First-principles data

Calculations on Ge1 Mg2 O6 Si1 (R3, no. 146) ((0001)-plane biaxial strain: +1%) with HSE06@PBE yield a theoretical smallest direct gap of 6.325 eV. Calculations on vacancy-ordered double perovskite Cs<sub>2</sub>SnI<sub>6</sub> (ε_[111] = -1.5%, uniaxial) with HSE06@PBE yield a theoretical smallest direct gap of 0.933 eV. In experiments on KCl (NaCl type, Fm-3m) at ambient pressure, the band gap is 8.5 eV. With DFT (PBE), we obtain for the potassium chloride KCl (2 GPa) a theoretical smallest direct gap of 5.393 eV. When unstrained ZnO (P63mc) is measured, the band gap is 3.37 eV (powder, 10 K, photoluminescence). With DFT (PBEsol), we obtain for the zinc oxide ZnO (ε_[0001] = -1.5%, uniaxial) a theoretical smallest direct gap of 0.725 eV. Calculations on the lead strontium hafnium oxide PbSrHf<sub>2</sub>O<sub>6</sub> (Pmm2, no. 25) with hybrid DFT (HSE06) yield a theoretical smallest direct gap of 4.646 eV. With DFT (PBEsol), we obtain for MgCd2ZnO4 (Pm) (+5.4% shear strain between [100] and [010]) a theoretical smallest direct gap of 0.461 eV. Calculations on Ge5 Si4 Sn1 (Imm2, no. 44) with GFN1-xTB (tight binding) (remark: doubtful: the gap is so narrow that the bands may be crossed or inverted) yield a theoretical smallest direct gap of 0.144 eV. In the lab, Ag2Se (P212121) shows a band gap of 0.08 eV (293 K). With PBE0@PBE, we obtain for the silver selenide Ag<sub>2</sub>Se (Pn-3m, no. 224) a theoretical smallest direct gap of 3.335 eV. Measurements on LiI (P63mc) find an optical gap of 6.12 eV (film, exciton spectrum). With TPSS, we obtain for wurtzite LiI ((0001)-plane biaxial strain: +2.4%) a theoretical smallest direct gap of 4.562 eV. With DFT (LDA), we obtain for S3 Se1 Sn1 Zr1 (P3m1, no. 156) a theoretical smallest direct gap of 1.191 eV. With hybrid DFT (HSE06), we obtain for Ba2OSe (P3m1) (on the lattice of Ba2OTe) a theoretical smallest direct gap of 2.655 eV. Calculations on In4ScAlN6 (P3m1) (at 15 GPa) with hybrid DFT (HSE06) yield a theoretical smallest direct gap of 2.005 eV. Calculations on Cd5 S2 Se1 Te2 (I-4m2, no. 119) (ε_[001] = -1.2%, uniaxial) with DFT (PBE) yield a theoretical smallest direct gap of 0.405 eV. In the lab, unstrained Ta2O5 (Amm2) shows a band gap of 4.0 eV (powder, diffuse reflectance). With SCAN, we obtain for Ta2O5 (Cmmm) (+3% biaxial strain in the (001) plane) a theoretical smallest direct gap of 3.163 eV. Calculations on the sodium lanthanum hafnium oxide NaLaHf<sub>2</sub>O<sub>6</sub> (Amm2, no. 38) (4 GPa) with DFT (PBEsol) yield a theoretical smallest direct gap of 3.960 eV. With DFT (PBE), we obtain for the magnesium cadmium zinc arsenide Mg<sub>4</sub>CdZnAs<sub>4</sub> (Pm, no. 6) (-1.5% biaxial strain parallel to (100), zero out-of-plane strain) a theoretical smallest direct gap of 0.571 eV. With HSE03, we obtain for Cd8S5Se3 (P3m1) a theoretical smallest direct gap of 1.471 eV. With HSE06@PBE, we obtain for TlGaAlP3 (Imm2) a theoretical smallest direct gap of 1.374 eV. Experimentally, Ga0.5In0.5P (alloy, F-43m) has a band gap of 1.85 eV (direct). Calculations on InGaP2 (P3m1) with GW (G0W0 from LDA) yield a theoretical smallest direct gap of 1.041 eV. Calculations on double perovskite Na<sub>2</sub>LiAlH<sub>6</sub> (ε_[110] = +1%, uniaxial) with DFT (PBEsol) yield a theoretical smallest direct gap of 2.614 eV. Experimentally, AlGaO3 (alloy, R-3c) has a band gap of 6.45 eV (film, XPS energy-loss onset). With HSE06@PBE, we obtain for monoclinic AlGaO<sub>3</sub> (C2/m, no. 12) a theoretical smallest direct gap of 5.372 eV. Calculations on the magnesium cadmium calcium oxide Mg<sub>2</sub>CdCaO<sub>4</sub> (Cm, no. 8) with HSE06@PBE yield a theoretical smallest direct gap of 3.384 eV. With revPBE, we obtain for Cd2 S3 Se1 Zn2 (P3m1, no. 156) (cell parameters taken from Mg<sub>2</sub>Zn<sub>2</sub>S<sub>3</sub>Se) a theoretical smallest direct gap of 1.385 eV. With HSE06@PBE, we obtain for a 2D sheet of Mo2 S3 Se1 a theoretical smallest direct gap of 2.307 eV. Calculations on CdGe2I6 (P-3m1) (+1% biaxial strain in the (0001) plane) with PBE0@PBE yield a theoretical smallest direct gap of 3.392 eV. With HSE06@PBE, we obtain for the hafnium zirconium sulfide HfZrS<sub>4</sub> (Pmmn, no. 59) a theoretical smallest direct gap of 1.814 eV. Calculations on the zinc tin oxide ZnSnO<sub>2</sub> (P4mm, no. 99) (1.5 GPa) with PBE+D2 yield a theoretical smallest direct gap of 1.683 eV. Calculations on Ge3 Si5 (Pmm2, no. 25) with PBE0 yield a theoretical smallest direct gap of 1.822 eV. With DFT (PBEsol), we obtain for BaAl2SnO6 (R32) (at 4.5 GPa) a theoretical smallest direct gap of 0.292 eV. With mBJ, we obtain for Ge1 O4 Si1 (Cmmm, no. 65) (ε_[100] = +0.75%, uniaxial) a theoretical smallest direct gap of 4.734 eV. As measured, RuS2 (Pa-3) has a smallest direct gap of 1.85 eV. With LDA (VWN), we obtain for laurite (RuS<sub>2</sub>) (starting from the P1 structure) a theoretical smallest direct gap of 0.881 eV. With DFT (r2SCAN), we obtain for the cadmium mercury zinc sulfide CdHg<sub>2</sub>Zn<sub>2</sub>S<sub>5</sub> (Imm2, no. 44) a theoretical smallest direct gap of 0.994 eV.